{"formula": "Li2CdSiO4", "sg": "C2/m", "case": "+2.4% biaxial strain in the (001) plane", "xc": "HSE06@PBE", "theoretical band gap [eV]": 4.0}
{"formula": "HfSiP2Br2", "sg": "Pm", "case": "at 0.5 GPa", "xc": "rev-vdW-DF2", "density of states within about 0.2 eV of the Fermi level [states/eV per atom]": 0.196}
{"formula": "tetragonal IrSrBaO4", "sg": "I4mm", "case": "(001) in-plane biaxial strain of -3%, no out-of-plane cell relaxation", "xc": "PBE", "theoretical band gap [eV]": 0.0}
{"formula": "Bi2As2SeTe2S3", "case": "2D sheet", "xc": "PBE", "remark": "doubtful", "electron affinity [eV]": 5.0}
{"formula": "ZB InP", "xc": "r²SCAN", "volume [Å³ per atom]": 26, "measured": "volume 25.03 Å³/atom (diffraction)"}
{"formula": "rhombohedral InCuS2", "sg": "R3m", "xc": "PET-MAD-S 1.6 (machine-learned potential)", "volume [Å³ per atom]": 20, "measured": "InCuS2 (I-42d): volume 21.20 Å³/atom (diffraction)"}
{"formula": "rhombohedral AgLiCl2", "sg": "R-3m", "xc": "PBE+D3(BJ)", "formation energy [eV per atom]": -1.3}
{"formula": "cubic Ti2LaKO6", "sg": "Fm-3m", "xc": "r²SCAN", "volume [Å³ per atom]": 12}
{"formula": "rhombohedral BiSbSe3", "sg": "R3m", "xc": "HSE06", "theoretical band gap [eV]": 0.3}
{"formula": "rhombohedral CrCdSe2", "sg": "R3m", "case": "+2% [11-20] uniaxial strain, lateral dimensions fixed", "xc": "SevenNet-0 (machine-learned potential)", "energy relative to the unstrained cell [meV/atom]": 1.745, "uniaxial stress, positive in tension [GPa]": 1.022}
{"formula": "baddeleyite-type HfO2", "case": "(001) in-plane biaxial strain of +3%, no out-of-plane cell relaxation", "xc": "PBEsol", "mean distance to the nearest neighbour [Å]": 2.111, "shortest distance from Hf to its first shell of neighbours [Å]": 2.081, "longest distance from Hf to its first shell of neighbours [Å]": 2.323}
{"formula": "beta-AuTi3", "case": "(001) in-plane biaxial strain of +1.6%, no out-of-plane cell relaxation", "xc": "r²SCAN", "mean distance to the nearest neighbour [Å]": 2.637, "shortest distance from Ti to its first shell of neighbours [Å]": 2.544, "longest distance from Ti to its first shell of neighbours [Å]": 3.159}
{"formula": "tetragonal MoGeSi", "sg": "I4mm", "case": "+3% strain applied along the [110] axis", "xc": "PBE", "energy relative to the unstrained cell [meV/atom]": 13.85, "uniaxial stress, positive in tension [GPa]": 10.09}
{"formula": "rhombohedral LiRbClBr", "sg": "R3m", "xc": "SevenNet-l3i5+D3(BJ) (machine-learned potential)", "volume [Å³ per atom]": 26}
{"formula": "cubic NiTaSi", "sg": "F-43m", "xc": "r²SCAN", "lowest optical phonon at the zone centre (negative if imaginary) [cm⁻¹]": 237.1}
{"formula": "tetragonal GaAgLa2Sb4", "sg": "P-4m2", "xc": "LDA", "volume [Å³ per atom]": 26}